compound, symmetry, system, theory, result, measured
AlTi₄N₃, P6₃/mmc, -, GFN1-xTB (tight binding), atomic volume 10.2 Å3/atom, volume 11.33 Å³/atom (diffraction)
AlScLu₂O₆, C2/m, +3% uniaxial strain along [010], r2SCAN meta-GGA, wavenumber of the lowest-lying optical phonon at the Brillouin zone centre (negative if imaginary) -45.29 cm^-1; ⟨ε_∞⟩ 4.146; orientationally averaged refractive index in the long-wavelength limit 2.036, -